Task: estimate the PBEsol result for a neutral vacant N site (Vac(N)) in trigonal Ti6N (space group P-31m) (28-atom cell).
Answer: N(E) within ~0.4 eV of E_F 1.017 states/eV per atom

Q: What does HSE06 give for Cs2AgCl3 (space group Pnma)?
A: The lattice parameter along the a axis is 13.44 angstrom, the length of lattice vector b is 4.634 angstrom and the cell parameter along the c axis is 13.92 angstrom.
When it is measured, a = 13.19, b = 4.57, c = 13.74 Å (diffraction, on the paper's own axes).